Computed values

DFT-PBE run on GeSi3O8 (space group P2/m) finished: lattice parameter along the a axis = 4.291 Å, b = 2.747 Å, lattice constant c = 8.607 Å, ρ_calc = 4.663 g/cm3, average nearest-neighbour interatomic distance = 1.803 Å, lattice angle β of the conventional cell = 90.29 °
DFT-PBE run on hexagonal Na6SbBi (space group #187) finished: lattice parameter along the a axis = 5.424 Å, lattice constant c = 9.652 Å, ρ_calc = 3.165 g/cm3, average nearest-neighbour interatomic distance = 3.158 Å
PBE+D3(BJ) run on trigonal MoSeTe (space group #156), ε_biax = -0.75% in the (0001) plane finished: lattice parameter along the a axis = 3.360 Å, lattice constant c = 26.52 Å, ρ_calc = 7.753 g/cm3, average nearest-neighbour interatomic distance = 2.606 Å, shortest Mo–X distance (X in the first shell) = 2.535 Å, longest Mo bond length in the first coordination shell = 2.705 Å
DFT-r2SCAN run on rock-salt potassium fluoride finished: lattice parameter along the a axis = 5.316 Å, ρ_calc = 2.568 g/cm3, average nearest-neighbour interatomic distance = 2.658 Å [observed: a = 5.328 Å (rocksalt), density 2.48 g/cm³ (NaCl type, 293 K)]
DFT (LDA) run on Nb3V3Sn2 (space group R32), +0.8% biaxial strain in the (0001) plane finished: lattice parameter along the a axis = 7.285 Å, lattice constant c = 8.493 Å, ρ_calc = 8.537 g/cm3, average nearest-neighbour interatomic distance = 2.604 Å, shortest Nb–X distance (X in the first shell) = 2.538 Å, longest Nb bond length in the first coordination shell = 3.181 Å
DFT-r2SCAN run on L12 Pt3Sn (space group Pm-3m), at 7.5 GPa finished: lattice parameter along the a axis = 3.988 Å, ρ_calc = 18.43 g/cm3, average nearest-neighbour interatomic distance = 2.820 Å, shortest Sn–X distance (X in the first shell) = 2.820 Å, longest Sn bond length in the first coordination shell = 2.820 Å, relative change in volume ΔV/V_0 = -3.044 % [observed: Pt3Sn (cP4, Pm-3m) at ambient pressure: a = 3.99 Å]
DFT-PBEsol run on Ti7C3N4 (space group I4mm), +2% biaxial strain in the (001) plane finished: lattice parameter along the a axis = 3.059 Å, lattice constant c = 29.49 Å, ρ_calc = 5.142 g/cm3, average nearest-neighbour interatomic distance = 2.096 Å, shortest Ti–X distance (X in the first shell) = 2.079 Å, longest Ti bond length in the first coordination shell = 2.163 Å
DFT-PBE run on tetragonal YPbPS (space group #123) finished: lattice parameter along the a axis = 4.109 Å, lattice constant c = 5.842 Å, ρ_calc = 6.045 g/cm3, average nearest-neighbour interatomic distance = 2.906 Å
DFT-r2SCAN run on rhombohedral Ag-Cu-Pd-Sn compound AgCuPdSn (space group #160) finished: lattice parameter along the a axis = 4.510 Å, lattice constant c = 22.22 Å, ρ_calc = 10.10 g/cm3, average nearest-neighbour interatomic distance = 2.664 Å, shortest Ag–X distance (X in the first shell) = 2.614 Å, longest Ag bond length in the first coordination shell = 3.401 Å
DFT-PBE run on tin selenide, two-dimensional structure finished: lattice parameter along the a axis = 4.293 Å, b = 4.392 Å, average nearest-neighbour interatomic distance = 2.726 Å, thickness excluding van der Waals radii = 2.743 Å
DFT-PBEsol run on double perovskite Ba2ScNbO6 finished: lattice parameter along the a axis = 8.199 Å, ρ_calc = 6.128 g/cm3, average nearest-neighbour interatomic distance = 2.187 Å [observed: a = 8.234 Å (X-ray powder diffraction)]
DFT-r2SCAN run on HfTiSe2Te2, two-dimensional structure finished: lattice parameter along the a axis = 3.786 Å, b = 6.554 Å, average nearest-neighbour interatomic distance = 2.662 Å, thickness excluding van der Waals radii = 3.286 Å
DFT-PBEsol run on monoclinic In3Al3P2As4 (space group #8), ε_biax = +0.8% in the (010) plane finished: lattice parameter along the a axis = 13.75 Å, b = 4.082 Å, lattice constant c = 11.71 Å, ρ_calc = 4.396 g/cm3, average nearest-neighbour interatomic distance = 2.483 Å, shortest As–X distance (X in the first shell) = 2.458 Å
DFT-PBEsol run on Fe3GaB (space group Pm-3m), spins ferromagnetic finished: lattice parameter along the a axis = 3.776 Å, ρ_calc = 7.654 g/cm3, average nearest-neighbour interatomic distance = 2.044 Å
DFT-PBEsol run on orthorhombic silver gallium antimonide (Ag6GaSb) (space group #25) finished: lattice parameter along the a axis = 4.695 Å, b = 5.943 Å, lattice constant c = 5.033 Å, ρ_calc = 9.918 g/cm3, average nearest-neighbour interatomic distance = 2.863 Å
DFT-PBEsol run on monoclinic SnGeSiSe6 (space group #3), ε_biax = +1.6% in the (100) plane finished: lattice parameter along the a axis = 6.767 Å, b = 7.714 Å, lattice constant c = 7.071 Å, ρ_calc = 3.585 g/cm3, average nearest-neighbour interatomic distance = 2.357 Å, shortest Ge–X distance (X in the first shell) = 2.385 Å
DFT-PBEsol run on cubic cadmium zinc selenide (CdZn3Se4) (space group #215) finished: lattice parameter along the a axis = 5.745 Å, ρ_calc = 5.468 g/cm3, average nearest-neighbour interatomic distance = 2.471 Å
DFT-PBE run on cubic copper aluminum chromium sulfide (CuAlCr4S8) (space group #216), ε_biax = -1% in the (111) plane finished: lattice parameter along the a axis = 9.921 Å, ρ_calc = 3.776 g/cm3, average nearest-neighbour interatomic distance = 2.310 Å, shortest S–X distance (X in the first shell) = 2.282 Å, longest S bond length in the first coordination shell = 2.443 Å, lattice strain perpendicular to the (111) planes = 0.767 % [observed: unstrained CuAlCr4S8 (cubic breathing pyrochlore (A-site ordered spinel), F-43m): a = 9.903 Å (25 K, powder XRD)]
DFT-PBEsol run on Li2ZrWO6 (space group R3), -1% biaxial strain in the (0001) plane finished: lattice parameter along the a axis = 5.114 Å, lattice constant c = 13.96 Å, ρ_calc = 6.064 g/cm3, average nearest-neighbour interatomic distance = 1.938 Å, shortest O–X distance (X in the first shell) = 1.863 Å, longest O bond length in the first coordination shell = 2.295 Å
DFT-PBEsol run on tungsten ditelluride, two-dimensional structure finished: lattice parameter along the a axis = 3.428 Å, b = 6.240 Å, average nearest-neighbour interatomic distance = 2.728 Å, thickness excluding van der Waals radii = 4.157 Å, shortest W–X distance (X in the first shell) = 2.691 Å, longest W bond length in the first coordination shell = 2.821 Å
PBE+U run on orthorhombic Mn3NiGe2O8 (space group #74) finished: lattice parameter along the a axis = 6.002 Å, b = 12.20 Å, lattice constant c = 8.789 Å
DFT-PBE run on Hf4C3N (space group R-3m), -0.5% biaxial strain in the (0001) plane finished: lattice parameter along the a axis = 3.256 Å, lattice constant c = 32.07 Å, ρ_calc = 12.93 g/cm3, average nearest-neighbour interatomic distance = 2.281 Å, shortest C–X distance (X in the first shell) = 2.256 Å, longest C bond length in the first coordination shell = 2.345 Å
rev-vdW-DF2 run on hexagonal GST, ε_biax = -3% in the (0001) plane finished: lattice parameter along the a axis = 4.141 Å, lattice constant c = 17.66 Å, ρ_calc = 6.502 g/cm3, average nearest-neighbour interatomic distance = 2.959 Å, shortest Sb–X distance (X in the first shell) = 2.976 Å, longest Sb bond length in the first coordination shell = 3.175 Å [observed: unstrained Ge2Sb2Te5 (trigonal, P-3m1): a = 4.226, c = 17.281 Å (single crystal), density 6.35 g/cm³ (single crystal, X-ray density)]
DFT-PBE run on cubic Mn-Co-In compound MnCoIn2 (space group #225), at p = 3 GPa finished: lattice parameter along the a axis = 6.365 Å, ρ_calc = 8.849 g/cm3, average nearest-neighbour interatomic distance = 2.756 Å, average Co-site bond length (8 nearest neighbors) = 2.756 Å